Calculated properties

| Crystal | Space group | System | Theory | Remark | Result | experiment |
|---|---|---|---|---|---|---|
| Gd2S3-type Sc2O3 | Pnma | - | MACE-MPA-0 (machine-learned potential) | - | shear modulus (Hill average) 62.66 GPa; Young's modulus (Hill average) 163.2 GPa; Poisson's ratio (Hill average) 0.302; longitudinal speed of sound in a polycrystal 7.173 km/s; transverse speed of sound in a polycrystal 3.821 km/s; elastic Debye temperature 577.3 K | Sc2O3 (Ia-3): Young's modulus 225 GPa (ceramic), Poisson's ratio 0.288 (polycrystal, 99.8% dense, ultrasonic pulse-echo), longitudinal speed of sound 8.803 km/s (polycrystal, 99.8% dense, ultrasonic pulse-echo), transverse speed of sound 4.801 km/s (polycrystal, 99.8% dense, ultrasonic pulse-echo); Sc2O3 (cubic, Ia-3): shear modulus 90 GPa (293 K) |
| cubic PRhS | P2$_{1}$3, No. 198 | - | PBEsol | - | calculated band gap 1.47 eV | - |
| monoclinic Al$_{2}$F$_{2}$K$_{2}$O$_{3}$ | C2/m, No. 12 | - | HSE03 | - | calculated widest gap near the Fermi level 5.473 eV; calculated gap between filled and empty levels 5.473 eV | - |
| Sc2Ti2Ni8Al3Ga | Cm | - | HSE06 | - | density of states within about 0.4 eV of the Fermi level 0.538 states/eV per atom | - |
| orthorhombic ordered Sn$_{0.2}$Si$_{0.8}$ | Imm2, No. 44 | Sb dopant on a Sn site, substituted fraction x = 1/10 | OFR2 | doubtful: it includes the strain energy of another functional's geometry | substitution energy 0.62 eV | - |
| cubic Cl$_{6}$Fr$_{2}$InLi | Fm$\bar{3}$m, No. 225 | - | r2SCAN+D4 | - | calculated widest gap near the Fermi level 3.494 eV; calculated gap between filled and empty levels 3.494 eV | - |
| cubic In$_{3}$S$_{4}$ | Fd$\bar{3}$m, No. 227 | Ni dopant on an In site (4-fold site), Ni doping level: 8.33% | PBEsol+DMFT | - | largest lasting moment of a d shell in the paramagnet 0.261 μB; largest instantaneous moment of a d shell 1.027 μB | - |
| SrFeCoSi2 | - | (100) film, about 12 Å thick, with Eu for the outermost Sr | r²SCAN | doubtful | net magnetic moment 0.73 μB/atom | - |
| rock-salt InAs | Fm-3m | (110) surface, 8.0 Å film | HSE06 | doubtful: it includes the strain energy of another functional's geometry | surface energy 0.50 J/m2 | InAs (F-43m): surface energy 0.43 J/m² (single crystal, (110) face, indentation) |
| Sn2Te2Se | R-3m | sheet, 2 layers | LDA | - | work function 4.96 eV | - |
| trigonal Ru$_{7}$Ta$_{3}$Ti$_{2}$ | P$\bar{3}$m1, No. 164 | - | MS0 | doubtful: it includes the strain energy of another functional's geometry | formation energy -0.20 eV/atom | - |
| Pt5NiGe3 | Amm2 | (010) surface, 5.8 Å film | r²SCAN | - | work function 5.08 eV | - |